First-principles data

Crystal & Symmetry & System & Functional & Remark & Result & observed \\
\hline
rock-salt TiN & Fm$\bar{3}$m & - & r2SCAN+rVV10 & without LO-TO splitting & highest optical phonon frequency at Γ 531 cm⁻¹ & - \\
Ta2NbBiO10 & Pm & - & PET-OMat-S (machine-learned potential) & - & volume per atom 15.1 Å³ per atom & - \\
ZrFe$_6$Si$_6$ & P6/mmm & - & DFT-PBEsol & not the ground state & theoretical band gap 0.00 eV & - \\
bcc V & - & - & DFT (LDA) & - & volume per atom 12.6 Å³ per atom & volume 13.82 Å³/atom (diffraction) \\
ZnZrO$_2$Se & P4/mmm & at the lattice parameters of CdZrO$_2$Se & DFT-PBEsol & - & theoretical band gap 0.00 eV & - \\
ordered Zr$_{0.5}$Ti$_{0.5}$Si & Pmmm & - & LAK & doubtful: it includes the strain energy of another functional's geometry & E$_f$ -0.37 eV per atom & - \\
NaLiTiCoO$_4$ & Cm & sheared by +4.5% between the [001] and [010] axes & PW91 & - & magnetic moment per atom 0.38 μB per atom & - \\
CrPS$_4$ & - & atomically thin sheet, +1% equibiaxial in-plane strain & DFT-PBE & - & ionization potential 5.85 eV & - \\
BaSrZr$_2$O$_6$ & Fm$\bar{3}$m & - & optB86b-vdW+U & doubtful & directionally averaged hole effective mass (harmonic mean) 1.228 m0 & - \\
diamond-cubic Ge & Fd$\bar{3}$m & - & LDA+SOC & - & density of states within about 0.2 eV of the Fermi energy 0.026 states/eV per atom & - \\
Sc$_3$TiN$_4$ & Pm$\bar{3}$m & - & DFT-PBE & - & density of states within about 0.2 eV of the Fermi energy 0.169 states/eV per atom & - \\
BaFe$_2$As$_2$O$_8$ & R$\bar{3}$ & - & DFT-r2SCAN & - & maximum local spin moment 3.660 μ_B & - \\